Simulation summary

Crystal; Symmetry; Method; Volume [Å³ per atom]; experiment
KLiY2O4; Cmcm; r²SCAN; 14.2; -
Hf2Rh3Zr3; No. 71; r²SCAN; 18.6; -
Ba6PdRh; No. 163; r²SCAN; 48.7; -
Ba2Se8Ti3; No. 12; r2SCAN+rVV10; 28.0; -
Co4MnY; No. 216; r²SCAN; 14.0; -
As2Cu2Zr; No. 164; r²SCAN; 17.1; -
C17H11ClO2; No. 4; r2SCAN+rVV10; 10.3; -
CuMgRhZr; No. 216; r²SCAN; 16.3; -
CuH6IrK2; No. 164; r²SCAN; 13.8; -
KLaS2; P63/mmc; r2SCAN+rVV10; 28.8; KLaS2 (R-3m): volume 28.79 Å³/atom (300 K, diffraction)
CdCl6InPu; No. 163; r2SCAN+rVV10; 30.7; -
Se4Sn2Sr; No. 62; r2SCAN+rVV10; 32.7; Se4Sn2Sr (Fdd2): volume 28.99 Å³/atom (293 K, diffraction)